Simulation summary

When Cu2MnAl-type GaFeTi₂ is calculated with DFT (r2SCAN), the incompressibility is 134 GPa. We ran r²SCAN+rVV10 on CdI2-type ZrTe₂ and found that its incompressibility is 27 GPa. We ran DFT (r2SCAN) on orthorhombic Th₂CrN₃ in Immm and found that its incompressibility is 198 GPa. When rhombohedral Co₂Ti₃VP₆O₂₄ in R3 is calculated with r²SCAN+U, the incompressibility is 144 GPa. We ran DFT (r2SCAN) on tetragonal Al₃Zn₅Cu₂Ni₈Ta₂ in P4mm and found that its incompressibility is 172 GPa. We ran r²SCAN+U on tetragonal WBO₄ in I4₁/amd and found that its incompressibility is 277 GPa. When rhombohedral VNbTi₂ZrN₅ in R3m is calculated with DFT (r2SCAN), the incompressibility is 266 GPa. When cubic Mg₉Bi₂Te₆ in I2₁3 is calculated with r²SCAN+rVV10, the incompressibility is 26 GPa. When orthorhombic Ni₅CoSi₃ in Pnma is calculated with DFT (r2SCAN), the incompressibility is 213 GPa. When Fe7Ni2Al in P4/mmm is calculated with DFT (r2SCAN), the incompressibility is 179 GPa. We ran r²SCAN+U on monoclinic Ti₃O₅ in Cm and found that its incompressibility is 180 GPa. When monoclinic VScO₄ in P2/c is calculated with DFT (r2SCAN), the incompressibility is 159 GPa. Measurements on VScO4 (zircon, I41/amd) find a bulk modulus of 178 GPa (300 K, high-pressure powder XRD).